DFT results

Compound, Symmetry, Theory, Result, experimental value
CsRbK4Cl6, C2/m, PET-OMat-S (machine-learned potential), shear modulus (Hill average) 8.14 GPa; Young's modulus (Hill average) 20.64 GPa; Poisson's ratio (Hill average) 0.268; longitudinal speed of sound in a polycrystal 3.336 km/s; transverse speed of sound in a polycrystal 1.877 km/s; elastic Debye temperature 189.7 K, -
rhombohedral WS2, -, r2SCAN+D3(BJ), volume 18.0 Å³/atom, volume 17.74 Å³/atom (diffraction)